{"formula": "1T-IrTe2", "xc": "r²SCAN+rVV10", "atomic volume [Å³/atom]": 24.4, "observed": "IrTe2 (C2): volume = 23.77 Å³/atom (100 K, diffraction)"}
{"formula": "ZnAl", "sg": "R-3m", "xc": "DFT (r2SCAN)", "atomic volume [Å³/atom]": 15.2}
{"formula": "Bi3As5O12", "sg": "No. 1", "xc": "r²SCAN+D4", "atomic volume [Å³/atom]": 15.4}
{"formula": "AgZn2GaSe4", "sg": "No. 82", "xc": "DFT (r2SCAN)", "atomic volume [Å³/atom]": 23.8}
{"formula": "K4Pt3S5", "sg": "No. 193", "xc": "DFT (r2SCAN)", "atomic volume [Å³/atom]": 24.9}
{"formula": "Ba3Be4Si4B4O21", "sg": "P21", "xc": "DFT (r2SCAN)", "atomic volume [Å³/atom]": 10.3}
{"formula": "Ta4CoSi", "sg": "No. 127", "xc": "DFT (r2SCAN)", "atomic volume [Å³/atom]": 15.7}
{"formula": "PdSi3P4", "sg": "No. 121", "xc": "r²SCAN+rVV10", "atomic volume [Å³/atom]": 18.1}